Task: estimate the PBEsol result for tetragonal Rh3Pt (I4/mmm).
Answer: density of states within about 0.2 eV of the Fermi energy 1.449 states/eV per atom and Fermi velocity averaged over the Fermi surface 4.290 10⁵ m/s

Task: estimate the r²SCAN+rVV10 result for the (110) facet of cubic Ra2YMoO6 (Fm-3m) (t_film = 6.0 Å).
Answer: density of states within about 0.2 eV of the Fermi energy 0.577 states/eV per atom

Task: estimate the r2SCAN result for the (100) facet of tetragonal YPd7Si2 (I4/mmm) (t_film = 4.0 Å).
Answer: density of states within about 0.2 eV of the Fermi energy 0.432 states/eV per atom

Q: What does r²SCAN+rVV10 give for tetragonal MgLaIrSi2 (I-4m2)?
A: The density of states within about 0.2 eV of the Fermi energy is 0.420 states/eV per atom.

Task: estimate the PBEsol result for the (11-20) surface of Mg2Pd3Sb (P-3m1) (4.5 Å film) (remark: doubtful).
Answer: density of states within about 0.2 eV of the Fermi energy 0.357 states/eV per atom

Task: estimate the BEEF-vdW result for the (110) facet of tetragonal Zr2CoNiSb2 (I-42d) (t_film = 8.5 Å).
Answer: density of states within about 0.2 eV of the Fermi energy 0.537 states/eV per atom

Q: What does PBEsol give for tetragonal Ti4Co5Ag (P4/mmm)?
A: The density of states within about 0.2 eV of the Fermi energy is 0.806 states/eV per atom, the VRH shear modulus G is 56.68 GPa, the Young's modulus E in the Hill approximation is 154.3 GPa, the single-crystal elastic constant C11 is 237.6 GPa, the single-crystal elastic constant C12 is 191.8 GPa and the single-crystal elastic constant C13 is 134.7 GPa.

Q: What does HSE12s give for L21 NbCo2Al?
A: The density of states within about 0.2 eV of the Fermi energy is 0.312 states/eV per atom, the spin polarization around the Fermi energy is -38.72 % and the maximum atom-resolved spin moment is 1.685 μ_B.
Experiment gives it an ordered moment of 0.67 μB (for Co).

Task: estimate the HSE12s+SOC result for the (100) surface of LaPdGaAl2 (Imm2) (8.6 Å film).
Answer: density of states within about 0.2 eV of the Fermi energy 0.579 states/eV per atom

Q: What does PBEsol give for the (010) facet of orthorhombic Ta3W2Mo3 (Immm) (t_film = 11.2 Å) (remark: doubtful)?
A: The density of states within about 0.2 eV of the Fermi energy is 0.603 states/eV per atom.

Q: What does HSE06 give for the (101) facet of tetragonal Nb5Ir4Rh (P4/mmm) (t_film = 11.2 Å)?
A: The density of states within about 0.2 eV of the Fermi energy is 0.576 states/eV per atom.

Task: estimate the r²SCAN+SOC result for the (100) surface of TaTi2Si3 (P2/m) (11.2 Å film) (remark: doubtful).
Answer: density of states within about 0.2 eV of the Fermi energy 0.585 states/eV per atom

Task: estimate the HSE06 result for the (001) facet of orthorhombic NpSi (Cmcm) (t_film = 6.8 Å).
Answer: density of states within about 0.2 eV of the Fermi energy 0.815 states/eV per atom

Task: estimate the rev-vdW-DF2 result for the (010) facet of monoclinic Sr2Ag2Ge (C2/c) (t_film = 11.9 Å).
Answer: density of states within about 0.2 eV of the Fermi energy 0.452 states/eV per atom

Task: estimate the r2SCAN result for the (10-10) surface of NbCoP (P-62m) (10.4 Å film).
Answer: density of states within about 0.2 eV of the Fermi energy 0.996 states/eV per atom

Q: What does HSE06 give for monoclinic Hf3Zr2N4 (C2/m)?
A: The density of states within about 0.2 eV of the Fermi energy is 0.286 states/eV per atom.

Q: What does PBEsol give for the (10-10) facet of hexagonal Zr3Ir2RhGa3 (P-62m) (t_film = 18.6 Å) (remark: doubtful)?
A: The density of states within about 0.2 eV of the Fermi energy is 0.591 states/eV per atom.

Q: What does HSE12s give for a free-standing 2D crystal of monoclinic TaSn3S2Se6 (P2/m) (thickness of 2 layers)?
A: The density of states within about 0.2 eV of the Fermi energy is 0.123 states/eV per atom.

Task: estimate the r2SCAN result for cubic Pu3Ga (Pm-3m) (remark: not the ground state).
Answer: density of states within about 0.2 eV of the Fermi energy 0.793 states/eV per atom, Fermi velocity averaged over the Fermi surface 2.701 10⁵ m/s, spin polarization around the Fermi energy 32.36 % and maximum atom-resolved spin moment 5.399 μ_B

Task: estimate the PBEsol result for the (100) facet of orthorhombic MgLa2 (Cmcm) (t_film = 5.7 Å).
Answer: density of states within about 0.2 eV of the Fermi energy 1.535 states/eV per atom

Task: estimate the r2SCAN result for AuCuSnBi (P3m1).
Answer: density of states within about 0.2 eV of the Fermi energy 0.426 states/eV per atom

Q: What does r²SCAN+D3(BJ) give for the (010) facet of orthorhombic Ba2IrO3 (Immm) (t_film = 4.0 Å)?
A: The density of states within about 0.2 eV of the Fermi energy is 0.501 states/eV per atom.

Q: What does HISS give for the (010) facet of monoclinic Au2Ag7Ga2 (C2/m) (t_film = 8.0 Å) (remark: doubtful)?
A: The density of states within about 0.2 eV of the Fermi energy is 0.279 states/eV per atom.

Task: estimate the r²SCAN+D3(BJ) result for a free-standing 2D crystal of monoclinic HfTaSe2Te2 (P2/m) (1-layer slab).
Answer: density of states within about 0.2 eV of the Fermi energy 0.446 states/eV per atom

Task: estimate the HSE06 result for the (110) facet of B2 CaPd (t_film = 7.4 Å) (remark: doubtful).
Answer: density of states within about 0.2 eV of the Fermi energy 0.342 states/eV per atom

Task: estimate the HSE06 result for the (110) facet of tetragonal La2IrPd (P4/mmm) (t_film = 10.1 Å).
Answer: density of states within about 0.2 eV of the Fermi energy 0.516 states/eV per atom

Q: What does PBEsol give for the (100) surface of CrB-type NbB (Cmcm) (6.6 Å film)?
A: The density of states within about 0.2 eV of the Fermi energy is 0.690 states/eV per atom.

Task: estimate the PBEsol result for the (110) surface of LaYInGa (P4mm) (7.8 Å film).
Answer: density of states within about 0.2 eV of the Fermi energy 1.206 states/eV per atom

Q: What does PBEsol give for the (110) facet of tetragonal TaNbWMo (P4mm) (t_film = 9.0 Å)?
A: The density of states within about 0.2 eV of the Fermi energy is 0.886 states/eV per atom.

Q: What does HSE06 give for the (001) surface of SrPdSi (P213) (9.7 Å film)?
A: The density of states within about 0.2 eV of the Fermi energy is 0.484 states/eV per atom.

Q: What does PBEsol give for a (100)-oriented film of HfTi2Al2 (thickness ≈ 7 Å, indices referred to the ordered cell, Mg substituted for the outermost Al) (remark: doubtful)?
A: The density of states within about 0.2 eV of the Fermi energy is 1.341 states/eV per atom.

Q: What does rev-vdW-DF2 give for the (110) facet of orthorhombic CaPtZn3 (Cmcm) (t_film = 20.5 Å)?
A: The density of states within about 0.2 eV of the Fermi energy is 0.395 states/eV per atom.